chalcopyrite CuAlTe$_2$, at 1 GPa; hybrid DFT (HSE06); theoretical smallest direct gap 2.251 eV; vs experimental value: CuAlTe2 (I-42d) at ambient pressure: band gap = 2.06 eV (approximate)
Na$_2$SrPbCl$_6$ (R3); TASK; theoretical smallest direct gap 6.111 eV
GaN, -1.2% axial strain in the [1$\bar{1}$00] direction; LAK; theoretical smallest direct gap 2.684 eV; vs experimental value: unstrained GaN (hexagonal, P63mc): band gap = 3.36 eV (300 K)
SnPb3F4Br4 (Cm), -0.8% uniaxial strain along [010]; optB88-vdW (remark: doubtful: the cells may differ in a second way, such as a distortion that only some of them made, so their differences needn't come from the stated change); theoretical smallest direct gap 2.876 eV
MgV2S6 (C2/m), +3% biaxial strain in the (001) plane, other dimensions held; hybrid DFT (HSE06); theoretical smallest direct gap 1.492 eV
Al$_3$PAsSb (C222), -3% axial strain in the [010] direction; evGW0@r2SCAN; theoretical smallest direct gap 1.882 eV
CdZn$_5$S$_3$Te$_3$ (P3m1), cell parameters taken from MgZn$_5$S$_3$Te$_3$; sX-LDA; theoretical smallest direct gap 0.290 eV
BSCl (P2$_1$/m); vdW-DF3-opt1; theoretical smallest direct gap 2.281 eV
Cs$_2$K$_2$OCl$_2$ (I4/mmm); hybrid DFT (HSE06); theoretical smallest direct gap 2.509 eV
MgO (Fm-3m), +1% uniaxial strain along [111]; GLLB-SC; theoretical smallest direct gap 8.273 eV; vs experimental value: unstrained MgO (magnesia, Fm-3m): band gap = 7.8 eV
WMoS$_3$Se (P3m1), at 2 GPa; HSE06+D3(BJ); theoretical smallest direct gap 1.526 eV
Cd$_5$STe$_4$ (R3m); DFT (LDA); theoretical smallest direct gap 0.197 eV
La$_4$Lu$_2$O$_9$ (P$\bar{3}$m1); hybrid DFT (HSE06); theoretical smallest direct gap 5.464 eV
CsMgAuSe2 (Cmme); TASK; theoretical smallest direct gap 3.637 eV
Cs$_2$HgClBr$_3$ (Immm), (100) in-plane biaxial strain of -1%; DFT (LDA); theoretical smallest direct gap 2.098 eV
weberite-type La$_3$TaO$_7$, -3% [010] uniaxial strain, lateral dimensions fixed; rev-vdW-DF2; theoretical smallest direct gap 3.546 eV; vs experimental value: unstrained La3TaO7 (orthorhombic weberite, Cmcm): band gap = 4.6 eV
NaRa2O6Br (Fm-3m), on the lattice of NaRa2O6I; DD-r2SCANH; theoretical smallest direct gap 3.709 eV
MgTa$_2$O$_6$ (C2/m); DD-r2SCANH; theoretical smallest direct gap 7.288 eV; vs experimental value: MgTa2O6 (P42/mnm): optical gap = 4.28 eV (at an unstated temperature, from the absorption edge in transmission, on a single crystal)
RbAlO$_2$ (I$\bar{4}$2d); M06-SX; theoretical smallest direct gap 6.018 eV; directionally averaged hole effective mass (harmonic mean) 1.691 m0
B$_4$PAs$_2$Sb (Pmm2), (100) in-plane biaxial strain of +1%; DFT (LDA); theoretical smallest direct gap 0.747 eV
Ra$_2$ZrSnO$_6$ (Fm$\bar{3}$m); r2SCAN+D3(BJ); theoretical smallest direct gap 4.451 eV
chalcopyrite CuInSe2 (I-42d), +0.8% uniaxial strain along [110]; r2SCAN0; theoretical smallest direct gap 1.610 eV; vs experimental value: unstrained CuInSe2 (chalcopyrite, I-42d): band gap = 1.0 eV (direct)
K$_2$Li$_4$BiSb (Pmm2); M06-SX; theoretical smallest direct gap 1.028 eV
MgCN$_2$ (R$\bar{3}$m); QSGW; theoretical smallest direct gap 7.464 eV